DFT results

1. ordered Ga0.5Al0.5BP2 (Cm): AFQMC cohesive energy per atom 4.476 eV atom⁻¹
2. Au2SiSe3 (Imm2): r²SCAN-L (remark: doubtful: it includes the strain energy of another functional's geometry) E_f -0.05 eV atom⁻¹
3. Ag2CdSiS2Se2 (Fmm2): PET-OMAD-S (machine-learned potential) Voigt–Reuss–Hill shear modulus 14.87 GPa, Young's modulus (Voigt–Reuss–Hill average) 41.23 GPa, Poisson's ratio (Voigt–Reuss–Hill average) 0.387, longitudinal wave speed cL in a polycrystal 3.940 km s⁻¹, S-wave velocity of the polycrystalline material 1.695 km s⁻¹, elastic Debye temperature θD 199.9 K
4. Cu2GeS3 (Cmc21): EV93 theoretical smallest direct gap 0.691 eV; vs experiment: Cu2GeS3 (Cc): band gap 1.59 eV (exciton photoluminescence)
5. HfMnAu4 (C2/m), +4.5% shear strain between [010] and [100]: PET-OMat-S (machine-learned potential) frequency of the lowest Γ-point optical mode (negative values denote imaginary frequencies) 63.29 cm^-1
6. Ge2Ni2PdRh (P4mm): PBEsol V/N 13.0 Å3/atom
7. half-Heusler RuTeZr: RPA@r²SCAN E_f -0.77 eV atom⁻¹
8. Cu2ZnIn2S5 (Cm): r²SCAN+D3(BJ)-ATM E_f -0.75 eV atom⁻¹